Calculated properties

At the HSE06 level, Zr7O11N2 in P1, No. 1 shows a calculated min. direct gap of 4.59 eV and a calculated band gap with SOC of 4.54 eV.

According to r2SCAN+rVV10, CsLi3Ca4Br12 in Im-3 has a calculated min. direct gap of 5.34 eV.

According to HSE06, C13H12Cl2O5 in P21, No. 4 has a calculated min. direct gap of 3.83 eV and a calculated band gap with SOC of 3.83 eV.

According to HSE06, mullite-type Bi2Ga4O9 has a calculated min. direct gap of 4.28 eV, a calculated band gap with SOC of 4.08 eV and a calculated spin-orbit-corrected direct band-gap energy of 4.13 eV. In the lab, Bi2Ga4O9 (Pbam) shows a band gap of 2.75 eV (powder).

At the HSE06 level, Gd(OH)3 in P63/m shows a calculated min. direct gap of 5.45 eV.

According to HSE06, Ba2YV2F11 in P32 has a calculated min. direct gap of 3.68 eV.

According to HSE06, BaPTe3 in P21/c, No. 14 has a calculated min. direct gap of 1.92 eV, a calculated band gap with SOC of 1.72 eV and a calculated spin-orbit-corrected direct band-gap energy of 1.86 eV.

At the HSE06 level, LiInP2Se6 in C2 shows a calculated min. direct gap of 2.31 eV and a calculated band gap with SOC of 2.01 eV.

According to HSE06, barium copper tin fluoride (Ba2CuSn2F14) in C2/c, No. 15 has a calculated min. direct gap of 5.27 eV and a calculated band gap with SOC of 5.25 eV.

At the HSE06 level, ordered Ba0.25Sr0.75MnO3 in P-6m2, No. 187 shows a calculated min. direct gap of 3.48 eV.

At the GW (G0W0@r2SCAN) level, lithium tantalum oxide (Li8TaO6) in P-1, No. 2 shows a calculated min. direct gap of 2.53 eV, a Z(VBM) of 0.76 and a quasi-particle pole strength at the conduction band bottom of 0.78.

At the HSE06 level, ordered NaGaTe1.5S0.5 in C2, No. 5 shows a calculated min. direct gap of 2.61 eV, a calculated band gap with SOC of 2.47 eV and a calculated spin-orbit-corrected direct band-gap energy of 2.47 eV.

At the r2SCAN+rVV10 level, cesium sodium arsenide (CsNa2As) in Pmmn, No. 59 shows a calculated min. direct gap of 0.65 eV.

According to HSE06, Ra(OH)Br in Pnma, No. 62 has a calculated min. direct gap of 5.27 eV, a calculated band gap with SOC of 5.11 eV and a calculated spin-orbit-corrected direct band-gap energy of 5.11 eV.

According to HSE06, 2H-AgFeO2 in P63/mmc has a calculated min. direct gap of 2.58 eV. In the lab, AgFeO2 (3-layer polytype, R-3m) shows an optical gap of 1.82 eV (powder, diffuse reflectance).

According to HSE06, NH3 in P213 has a calculated min. direct gap of 6.25 eV and a calculated band gap with SOC of 6.25 eV.

According to HSE06, Li2CuNiO4 in C2/c has a calculated min. direct gap of 2.41 eV.

According to HSE06, Cs2MoO2S2 in C2/c, No. 15 has a calculated min. direct gap of 3.26 eV and a calculated band gap with SOC of 3.07 eV.

At the HSE06 level, Pb2Eu2O7 pyrochlore shows a calculated min. direct gap of 2.23 eV.

According to HSE06, δ-gallium selenide has a calculated min. direct gap of 1.87 eV and a calculated band gap with SOC of 1.85 eV. In experiments on GaSe (P63mc), the band gap is 2.3 eV (film, 3 layers, 77 K, scanning tunnelling spectroscopy) and the band gap is 3.0 eV (film, 2 layers, 77 K, scanning tunnelling spectroscopy).

According to HSE06, Ca6SeS5 in C2/m, No. 12 has a calculated min. direct gap of 3.95 eV and a calculated band gap with SOC of 3.25 eV.

At the HSE06 level, SmH3 in P-3c1 (remark: 4f levels left out) shows a calculated min. direct gap of 0.43 eV.

According to r2SCAN+U+rVV10, lead manganese iodide (PbMn2I8) in C2/m, No. 12 has a calculated min. direct gap of 0.90 eV and a calculated band gap with SOC of 0.77 eV.

According to HSE06, cerium protactinium oxide (CePa2O7) in R-3m, No. 166 has a calculated min. direct gap of 3.00 eV, a calculated band gap with SOC of 2.79 eV and a calculated spin-orbit-corrected direct band-gap energy of 2.88 eV.

According to HSE06, Ag3(PF6)Br2 in C2/m, No. 12 has a calculated min. direct gap of 3.20 eV and a calculated band gap with SOC of 3.18 eV.

According to HSE06, cesium tetraiodomercurate in P21/m, No. 11 has a calculated min. direct gap of 2.82 eV, a calculated band gap with SOC of 2.61 eV and a calculated spin-orbit-corrected direct band-gap energy of 2.61 eV.

At the HSE06 level, Ba2Cd(BO3)2 in C2/m, No. 12 shows a calculated min. direct gap of 5.04 eV and a calculated band gap with SOC of 5.04 eV.

At the HSE06 level, lithium lead indium oxide (LiPbInO4) in Imma, No. 74 shows a calculated min. direct gap of 2.59 eV, a calculated band gap with SOC of 2.59 eV and a calculated spin-orbit-corrected direct band-gap energy of 2.59 eV.

At the HSE06 level, lanthanum nickel sulfide (La4NiS7) in C2/m, No. 12 shows a calculated min. direct gap of 1.53 eV.

At the HSE06 level, IrH7F12 in C2/m, No. 12 shows a calculated min. direct gap of 2.04 eV.

According to HSE06, cesium yttrium cadmium telluride (CsYCdTe3) in Cmcm, No. 63 has a calculated min. direct gap of 2.30 eV, a calculated band gap with SOC of 1.97 eV and a calculated spin-orbit-corrected direct band-gap energy of 2.03 eV.

At the GW (G0W0@r2SCAN) level, LiMg4Os2H13 in P63/mmc shows a calculated min. direct gap of 5.12 eV, a Z(VBM) of 0.78, a quasi-particle pole strength at the conduction band bottom of 0.82, a calculated band gap with SOC of 4.97 eV and a calculated spin-orbit-corrected direct band-gap energy of 4.99 eV.